Simulation summary

- hexagonal Pt2Bi3 in No. 194: DFT (PBEsol) mass density 13.81 g/cm3, average nearest-neighbor distance ⟨dNN⟩ 2.831 Å, a-axis length 4.640 Å, c lattice constant 13.12 Å, average distance from the Bi site to its first coordination shell 3.156 Å
- CdI2-type SnSe2: PBE+D3(BJ) mass density 6.012 g/cm3, average nearest-neighbor distance ⟨dNN⟩ 2.727 Å, a-axis length 3.835 Å, c lattice constant 6.000 Å, mean bond length between the Sn site and its 6 nearest neighbours 2.727 Å; vs observed: density 6.01 g/cm³ (trigonal), a = 3.811, c = 6.137 Å (powder X-ray diffraction)
- tetragonal ordered PbS0.5Se0.5 in No. 123: DFT (PBE) mass density 7.656 g/cm3, average nearest-neighbor distance ⟨dNN⟩ 3.053 Å, a-axis length 4.320 Å, c lattice constant 6.105 Å, shortest Pb nearest-neighbor distance 3.053 Å
- InSb3STe2Se3 in Cm: PBE+D3(BJ) mass density 5.926 g/cm3, average nearest-neighbor distance ⟨dNN⟩ 2.693 Å, a-axis length 14.57 Å, lattice constant b 3.986 Å, c lattice constant 9.800 Å, interaxial angle β in the conventional cell 98.73 degrees
- rock-salt GeSe in Fm-3m, -1.5% biaxial strain in the (001) plane: DFT (PBEsol) mass density 6.039 g/cm3, average nearest-neighbor distance ⟨dNN⟩ 2.737 Å, smallest first-neighbour distance of selenium 2.737 Å, distance from Se to its farthest first-shell neighbor 2.782 Å, lattice strain Δd/d0 of the (001) planes 0.099 %; vs observed: unstrained GeSe (Pnma): density 5.6 g/cm³
- 4H-SnS2 in P63mc: PBE+D3(BJ) mass density 4.472 g/cm3, average nearest-neighbor distance ⟨dNN⟩ 2.583 Å, a-axis length 3.668 Å, c lattice constant 11.65 Å, shortest Sn nearest-neighbor distance 2.582 Å; vs observed: a = 3.645 Å (4H); SnS2 (P-3m1): density 4.5 g/cm³ (288 to 298 K)
- orthorhombic Ru3Ni in No. 71: DFT (PBEsol) mass density 11.74 g/cm3, average nearest-neighbor distance ⟨dNN⟩ 2.436 Å, a-axis length 2.753 Å, lattice constant b 4.241 Å, c lattice constant 8.771 Å, mean bond length between the Ni site and its 14 nearest neighbours 2.721 Å
- cubic HfRu3 in No. 221: r2SCAN meta-GGA (remark: doubtful) mass density 13.26 g/cm3
- tetragonal Sr2TiSnO6 in No. 123: DFT (PBEsol) mass density 5.766 g/cm3, average nearest-neighbor distance ⟨dNN⟩ 2.121 Å, a-axis length 3.986 Å, c lattice constant 7.936 Å, mean bond length between the Ti site and its 6 nearest neighbours 1.966 Å
- orthorhombic ordered Sn0.125Si0.375Ge0.5 in No. 24: DFT (PBE) mass density 4.326 g/cm3, average nearest-neighbor distance ⟨dNN⟩ 2.460 Å, a-axis length 5.743 Å, lattice constant b 5.755 Å, c lattice constant 22.93 Å
- hexagonal CaMg4Y in No. 187: DFT (PBEsol) mass density 2.377 g/cm3, average nearest-neighbor distance ⟨dNN⟩ 3.169 Å, a-axis length 6.095 Å, c lattice constant 9.822 Å, mean bond length between the Y site and its 16 nearest neighbours 3.588 Å
- tetragonal CuCo3PtNi3 in No. 115: DFT (PBEsol) mass density 11.32 g/cm3, average nearest-neighbor distance ⟨dNN⟩ 2.480 Å, a-axis length 3.566 Å, c lattice constant 7.051 Å, mean bond length between the Cu site and its 12 nearest neighbours 2.485 Å